DFT results

LiBF4 in Cmcm, No. 63
functional: PBEsol
volume: 11.0 Å³ per atom
measured: LiBF4 (P3121): volume 12.67 Å³/atom (200 K, diffraction)

Cu5NiSn2 in Pm
functional: PET-OMat-S (machine-learned potential)
volume: 14.1 Å³ per atom

Mg2ScPO2 in I4/mmm, No. 139
functional: r2SCAN
volume: 13.6 Å³ per atom

wurtzite ZnSe in P63mc, No. 186, -1.5% biaxial strain parallel to (0001)
functional: PET-MAD-S 1.6 (machine-learned potential)
volume: 22.3 Å³ per atom
measured: unstrained ZnSe (P63mc): volume 22.39 Å³/atom (diffraction)

YSc6N7 in C2/m, +2% biaxial strain in the (010) plane
functional: PBEsol
volume: 12.0 Å³ per atom

FeGe2 in Fmmm, No. 69
functional: PBEsol
volume: 13.8 Å³ per atom

Li2CO3 in C2/m, No. 12
functional: SevenNet-0 (machine-learned potential)
volume: 9.5 Å³ per atom
measured: Li2CO3 (C2/c): volume 9.74 Å³/atom (diffraction)

HfMoN2 in P-6m2, No. 187
functional: PBE
volume: 11.0 Å³ per atom

AlBN2 in R3m
functional: PET-OMAD-S (machine-learned potential)
volume: 8.2 Å³ per atom

Nb2AsP in Imm2, No. 44, -1% biaxial strain parallel to (100)
functional: PBEsol
volume: 16.1 Å³ per atom

TiNbO4 in Cmmm, No. 65
functional: PBEsol
volume: 11.0 Å³ per atom

La2PN in P4/mmm, No. 123
functional: PW91
volume: 23.6 Å³ per atom

RuGe in Pm-3m
functional: PET-OMat-S (machine-learned potential)
volume: 14.0 Å³ per atom

Pb3ZrTi2O9 in Pm, No. 6
functional: MACE-MPA-0 (machine-learned potential)
volume: 14.8 Å³ per atom

Zr3VN4 in Pm-3m, No. 221, +0.5% biaxial strain parallel to (001)
functional: PBE
volume: 11.6 Å³ per atom

MoPtSi in F-43m, No. 216
functional: PET-OMat-S (machine-learned potential)
volume: 17.4 Å³ per atom

Ga4P3Sb in R3m, No. 160
functional: GFN1-xTB (tight binding)
volume: 24.0 Å³ per atom

zinc-blende TiC in F-43m
functional: PET-OMAD-S (machine-learned potential)
volume: 12.9 Å³ per atom
measured: TiC (Fm-3m): volume 10.13 Å³/atom (diffraction)

Mn2Fe3Co3 in Pmm2, No. 25, ε_[100] = +1.2%, uniaxial
functional: MEAM (force field)
volume: 11.7 Å³ per atom

Mn2FeCo in P4/mmm, No. 123
functional: PBEsol
volume: 10.9 Å³ per atom

In2AlP2As in P3m1, No. 156
functional: MACE-MPA-0 (machine-learned potential)
volume: 25.4 Å³ per atom

fcc Ca in Fm-3m, No. 225, ε_[001] = -1%, uniaxial
functional: RPBE
volume: 44.3 Å³ per atom
measured: unstrained Ca (Fm-3m): volume 43.63 Å³/atom (299 K, diffraction)

TaSnS2Se2 in P3m1, No. 156
functional: optB88-vdW
volume: 23.3 Å³ per atom

Y2TaNbO8 in C222, No. 21, ε_[001] = +2.4%, uniaxial
functional: PBE
volume: 15.0 Å³ per atom

YGaSb2 in C2221
functional: PET-OMat-S (machine-learned potential)
volume: 25.9 Å³ per atom

MoRu3 in P63/mmc, No. 194, +3% biaxial strain parallel to (0001)
functional: PBE
volume: 14.8 Å³ per atom

Ru3Co2Al5 in P2/m
functional: PBE
volume: 12.8 Å³ per atom

TaWN2 in P-6m2
functional: PET-MAD-S 1.6 (machine-learned potential)
volume: 10.5 Å³ per atom

Nb2RuIrO8 in Cmmm, No. 65, ε_[010] = -3%, uniaxial
functional: SevenNet-0 (machine-learned potential)
volume: 11.4 Å³ per atom

TiCoNiAl in P4mm, No. 99
functional: SCAN
volume: 12.2 Å³ per atom

Zr4GeSb7 in Pm, No. 6, -1.6% biaxial strain parallel to (001)
functional: PET-MAD-S 1.6 (machine-learned potential)
volume: 23.1 Å³ per atom

Ti4AlC2As in P-6m2, No. 187, ε_[1-100] = +3%, uniaxial
functional: MACE-MPA-0 (machine-learned potential)
volume: 13.7 Å³ per atom